Calculated properties

DFT (LDA) run on Ge2Ga2Te5 (P-3m1) (remark: without LO-TO splitting) finished: ω_max(Γ) = 185 cm^-1
DFT-PBEsol run on SiGeO4 (Cmmm) (remark: without LO-TO splitting) finished: ω_max(Γ) = 871 cm^-1
PBE+D3(BJ) run on WMoS4 (P-6m2), +1% [11-20] uniaxial strain (remark: without LO-TO splitting) finished: ω_max(Γ) = 465 cm^-1
GFN1-xTB (tight binding) run on CuPt-ordered GaAlAs2 (R3m), +3% uniaxial strain along [1-100], other dimensions held (remark: without LO-TO splitting) finished: ω_max(Γ) = 311 cm^-1
MACE-MPA-0+D3(BJ) (machine-learned potential) run on CuPt-ordered Ga2PAs, +0.5% [11-20] uniaxial strain (remark: without LO-TO splitting) finished: ω_max(Γ) = 347 cm^-1
Stillinger-Weber (force field) run on Hg3S2Se (Cm) (remark: without LO-TO splitting) finished: ω_max(Γ) = 342 cm^-1
PET-OMat-S (machine-learned potential) run on BaPd2PAs (P4mm) (remark: without LO-TO splitting) finished: ω_max(Γ) = 265 cm^-1
PBE+D3(BJ) run on KCuH3 (I4/mcm), (001) plane strained biaxially by +3% (remark: without LO-TO splitting) finished: ω_max(Γ) = 1565 cm^-1
PET-OMat-S (machine-learned potential) run on θ-CuGa2 (P4/mmm), +4.5% biaxial strain in the (001) plane (remark: without LO-TO splitting) finished: ω_max(Γ) = 222 cm^-1
DFT-PBE run on H4PF (P63mc) (remark: without LO-TO splitting) finished: ω_max(Γ) = 2173 cm^-1
DFT-r2SCAN run on trigonal Te (remark: without LO-TO splitting) finished: ω_max(Γ) = 141 cm^-1 [measured: highest zone-centre phonon 141 cm⁻¹ (Raman at room temperature)]
DFT-r2SCAN run on YAu2Tl (Fm-3m), P = 1 GPa (remark: without LO-TO splitting) finished: ω_max(Γ) = 127 cm^-1
DFT-PBEsol run on SnSe, nanosheet, using the GeSe cell parameters (remark: without LO-TO splitting) finished: ω_max(Γ) = 190 cm^-1
PW91 run on 4H-Ge, (0001) plane strained biaxially by +2% (remark: without LO-TO splitting) finished: ω_max(Γ) = 262 cm^-1 [measured: unstrained Ge (diamond type, Fd-3m): highest zone-centre phonon 301 cm⁻¹ (Raman scattering)]
DFT-PBEsol run on Cs2TaNbO6 (P4/mmm) (remark: without LO-TO splitting) finished: ω_max(Γ) = 667 cm^-1
PET-MAD-S 1.6 (machine-learned potential) run on TaNb2W4Al (P4/mmm) (remark: without LO-TO splitting) finished: ω_max(Γ) = 298 cm^-1